crystal, space group, system, functional, result, observed
monoclinic InTaS2Se2, "Pm, monoclinic", -0.5% biaxial strain in the (100) plane, PET-MAD-S 1.6+D3(BJ) (machine-learned potential), minimum optical phonon frequency ω_min at the Γ point (imaginary modes negative) -62.67 cm-1, -
rhombohedral In3ScO6, "R3, rhombohedral", -, DFT (PBE), minimum optical phonon frequency ω_min at the Γ point (imaginary modes negative) 125.8 cm-1, -
LiSrTiH6, F-43m, -, PET-OMat-S+D3(BJ) (machine-learned potential), minimum optical phonon frequency ω_min at the Γ point (imaginary modes negative) 160.7 cm-1, -
γ-phosphorus(V) nitride, -, -, DFT (PBEsol), minimum optical phonon frequency ω_min at the Γ point (imaginary modes negative) 250.0 cm-1; average ε_∞ 5.318; orientationally averaged refractive index in the long-wavelength limit 2.306, -
PtAsF, -, "sheet, +0.75% uniaxial strain in its plane, at right angles to a shortest lattice vector", DFT (LDA), minimum optical phonon frequency ω_min at the Γ point (imaginary modes negative) 184.3 cm-1, -
PbSn, R-3m, -1.5% biaxial strain in the (10-10) plane, MACE-MPA-0 (machine-learned potential), minimum optical phonon frequency ω_min at the Γ point (imaginary modes negative) 33.25 cm-1, -
hexagonal CdZn2O3, "P63mc, hexagonal", +0.8% uniaxial strain along [0001], DFT (PBEsol), minimum optical phonon frequency ω_min at the Γ point (imaginary modes negative) 29.00 cm-1, -
trigonal Ga3PAs2, "P3m1, trigonal", -, DFT (LDA), minimum optical phonon frequency ω_min at the Γ point (imaginary modes negative) 55.38 cm-1, -
monoclinic Cu2InGaO4, "P2/m, monoclinic", -, PET-MAD-S 1.6 (machine-learned potential), minimum optical phonon frequency ω_min at the Γ point (imaginary modes negative) 45.68 cm-1, -
Cr3Si-type V3As, -, +1.5% biaxial strain in the (110) plane, DFT (PBE), minimum optical phonon frequency ω_min at the Γ point (imaginary modes negative) 138.7 cm-1, -
half-Heusler ZrCoBi, -, "-1.5% uniaxial strain along [001], other dimensions held", MACE-MPA-0 (machine-learned potential), minimum optical phonon frequency ω_min at the Γ point (imaginary modes negative) 184.9 cm-1, -
tetragonal ScCo6InN2, "P4/mmm, tetragonal", -, PET-OMat-S (machine-learned potential), minimum optical phonon frequency ω_min at the Γ point (imaginary modes negative) 95.19 cm-1, -
cubic Pb4TeSe3, "Pm-3m, cubic", -1.2% uniaxial strain along [111], PET-MAD-S 1.6 (machine-learned potential), minimum optical phonon frequency ω_min at the Γ point (imaginary modes negative) -35.97 cm-1, -
trigonal Ge2Ga2Te5, "P-3m1, trigonal", -, DFT (LDA), minimum optical phonon frequency ω_min at the Γ point (imaginary modes negative) -46.59 cm-1, -
orthorhombic plumbous sulfate (PbSO4), "Pmn21, orthorhombic", -, r2SCAN+rVV10, minimum optical phonon frequency ω_min at the Γ point (imaginary modes negative) 28.90 cm-1, -
zincblende zinc monosulfide, -, -1.5% biaxial strain in the (001) plane, DFT (PBE), minimum optical phonon frequency ω_min at the Γ point (imaginary modes negative) 267.2 cm-1, -
2H delafossite copper aluminum dioxide, -, "+2.4% biaxial strain in the (0001) plane, other dimensions held", DFT (r2SCAN), minimum optical phonon frequency ω_min at the Γ point (imaginary modes negative) 78.92 cm-1; average ε_∞ 5.113, "unstrained CuAlO2 (R-3m): electronic permittivity = 3.6 (single crystal, along c, refractive index from interference fringes)"
LiC6, P6/mmm, +3% biaxial strain in the (0001) plane, PET-OMAD-S (machine-learned potential), minimum optical phonon frequency ω_min at the Γ point (imaginary modes negative) 275.4 cm-1, -
MgZnPI, P3m1, +1.6% biaxial strain in the (0001) plane, DFT (PBEsol), minimum optical phonon frequency ω_min at the Γ point (imaginary modes negative) 59.39 cm-1, -
MgSnO3, R3c, -3% uniaxial strain along [0001], PET-OMat-S (machine-learned potential), minimum optical phonon frequency ω_min at the Γ point (imaginary modes negative) 184.8 cm-1, -
L12 ScGa3, -, -, DFT (PBEsol), minimum optical phonon frequency ω_min at the Γ point (imaginary modes negative) 133.1 cm-1, -
In5AlAs6, Cm, -, MACE-MPA-0 (machine-learned potential), minimum optical phonon frequency ω_min at the Γ point (imaginary modes negative) 44.24 cm-1, -
monoclinic Ge2Si, "C2/m, monoclinic", at 2 GPa, DFT (PBE), minimum optical phonon frequency ω_min at the Γ point (imaginary modes negative) 83.20 cm-1, -
MoSSe, -, "isolated sheet, +3.6% uniaxial strain along a shortest lattice vector", Stillinger-Weber (force field), minimum optical phonon frequency ω_min at the Γ point (imaginary modes negative) 199.8 cm-1, -
ilmenite-type lithium metaniobate, -, -, WC, minimum optical phonon frequency ω_min at the Γ point (imaginary modes negative) 172.0 cm-1, -
trigonal InAlPSb, "P3m1, trigonal", on the lattice of InAlAsSb, DFT (PBEsol), minimum optical phonon frequency ω_min at the Γ point (imaginary modes negative) 49.17 cm-1, -
trigonal Co2NiSi6, "P-3m1, trigonal", -2.4% biaxial strain in the (0001) plane, SevenNet-0 (machine-learned potential), minimum optical phonon frequency ω_min at the Γ point (imaginary modes negative) 77.80 cm-1, -
trigonal Mg3S2Te, "P3m1, trigonal", -, DFT (LDA), minimum optical phonon frequency ω_min at the Γ point (imaginary modes negative) 43.13 cm-1, -
rhombohedral lunar caustic (AgNO3), "R-3c, rhombohedral", on the lattice of NaNO3, DFT (PBE), minimum optical phonon frequency ω_min at the Γ point (imaginary modes negative) -67.95 cm-1, -
tetragonal TaMoC2, "P4/mmm, tetragonal", on the lattice of TaNbC2, PET-OMat-S (machine-learned potential), minimum optical phonon frequency ω_min at the Γ point (imaginary modes negative) 60.84 cm-1, -
Nb2TiRe, P2/m, "+2.4% biaxial strain in the (001) plane, other dimensions held", PET-OMAD-S (machine-learned potential), minimum optical phonon frequency ω_min at the Γ point (imaginary modes negative) 135.1 cm-1, -
cubic Pt3Au, "Pm-3m, cubic", -, DFT (PBEsol), minimum optical phonon frequency ω_min at the Γ point (imaginary modes negative) 118.0 cm-1, -